Calculated properties

Task: estimate the DFT (PBE) result for GdCuAs2 (space group P4/nmm).
Answer: magnetization M 1.7 μ_B/atom

Task: estimate the MACE-MPA-0+D3(BJ) (machine-learned potential) result for a neutral I-on-Br antisite in Sn2BrI3 (space group P3m1) (24-atom cell, from the pure elements).
Answer: formation enthalpy 0.3 eV

Q: What does SevenNet-l3i5 (machine-learned potential) give for the (001) surface of HfMoN2O2 (space group C2/m) (13.0 Å film)?
A: The specific surface energy is 0.6 J m-2.

Experimentally, TaSi2 (P6222) has a work function of 4.71 eV (298 K).
Task: estimate the r2SCAN meta-GGA result for tantalum disilicide(1 0 1) surface (space group I4/mmm) (9.1 Å thick).
Answer: work function 4.9 eV

Q: What does r2SCAN meta-GGA give for a neutral Ge antisite on the Si site (GeSi) (site 2 of 9) in ordered Ge0.1Si0.9 (space group Cm) (supercell of 30 atoms)?
A: The average nearest-neighbor outward relaxation at the defect site is 0.034 Å and the maximum host-atom displacement is 0.034 Å.

Q: What does SevenNet-l3i5 (machine-learned potential) give for rutile germanium oxide(0 0 1) surface (5.8 Å thick)?
A: The specific surface energy is 0.9 J m-2.

Q: What does DFT (PBEsol) give for Ti3Co3GeSi2 (space group P-62m)?
A: The atomic volume is 13 Å³ per atom.

Q: What does PBE0@PBE give for K2NiF4-type barium orthoplumbate(0 0 1) surface (6.6 Å thick)?
A: The calculated minimum direct band gap is 3.901 eV.

Q: What does DFT (PBE) give for Bi replacing Ge (BiGe) (site 5 of 6) in Ge6SiC (space group P3m1) (on 1 of 24 sublattice sites)?
A: The DOS near E_F (about ±0.4 eV) is 0.145 states/eV per atom.

Task: estimate the HSE06@PBE result for AlB5N6 (space group Cm).
Answer: calculated minimum direct band gap 4.296 eV

Q: What does PW91+SOC give for Nb2CAs MAX phase?
A: The DOS near E_F (about ±0.4 eV) is 0.353 states/eV per atom.

Task: estimate the DFT (PBEsol) result for the (10-10) surface of ZrSiC2 (space group P63mc) (8.5 Å film).
Answer: ionization potential (IP) 3.2 eV

Experiment gives the (110) surface of ZnTe (F-43m) a surface energy of 0.56 J/m² ((110) face, fracture energy, fracture experiments).
Task: estimate the bond-order (force field) result for sphalerite zinc telluride(1 1 0) surface (19.3 Å thick).
Answer: specific surface energy 0.7 J m-2

Task: estimate the PET-OMat-S (machine-learned potential) result for ordered W0.6Mo0.4Ge0.8Si1.2 (space group I4mm).
Answer: B_0 182 GPa

Experiment gives Sb2Se1.5S1.5 (alloy, Pnma) a band gap of 1.33 eV (nanostructure, optical absorption).
Q: What does PBE0@PBE give for ordered Sb2Se1.5S1.5 (space group Pmn21)?
A: The calculated energy gap is 2.0 eV.

Task: estimate the DFT (PBE) result for the (110) surface of Ti2AuCu (space group P4mm) (9.0 Å film) (remark: doubtful: it includes the strain energy of another functional's geometry).
Answer: specific surface energy 1.6 J m-2

Q: What does DFT (PBE) give for ordered Zr0.5Ti0.5O2(0 0 1) surface (space group P2/c) (10.2 Å thick)?
A: The CBM depth below vacuum is 3.6 eV.

As measured, CaO (Fm-3m) has an electronic permittivity of 3.3 (rock-salt) and a refractive index of 1.838 (cubic, at 589 nm, 298 K).
Task: estimate the DFT (PBEsol) result for rock-salt CaO (space group Fm-3m).
Answer: relative permittivity ε_r (electronic contribution, averaged over directions) 3.857, long-wavelength refractive index n_∞ averaged over polarisation directions 1.964 and signed birefringence (n_ε − n_ω) 0.000

Task: estimate the PBE+D3(BJ) result for Sb replacing Se (SbSe) in TiSnS3Se (space group P3m1) (on 1 of 4 sublattice sites) (remark: doubtful).
Answer: substitutional energy 1.7 eV

Experiment gives Nb4AlC3 (P63/mmc) a = 3.123, c = 24.109 Å (413 MAX phase).
Task: estimate the DFT (PBE) result for Nb4AlC3 (space group P63/mmc).
Answer: unit cell dimension a 3.145 Å and length of lattice vector c 24.28 Å

Q: What does HSE06 hybrid DFT give for ordered Ga0.25Al0.75P0.25As0.75 (space group R3m)?
A: The calculated minimum direct band gap is 1.999 eV.

Experimentally, bulk Al2O3 (θ, C2/m) has a band gap of 7.4 eV.
Q: What does PBE0@PBE give for the (100) surface of θ-Al2O3 (space group C2/m) (17.4 Å film)?
A: The calculated energy gap is 6.8 eV.

Task: estimate the PBE0@PBE result for 2H-aluminum monophosphide(10-10) surface (6.7 Å thick).
Answer: CBM depth below vacuum 3.4 eV

Q: What does MACE-MPA-0 (machine-learned potential) give for NaCuSe(1 0 0) surface (space group P4/nmm) (8.1 Å thick)?
A: The specific surface energy is 0.4 J m-2.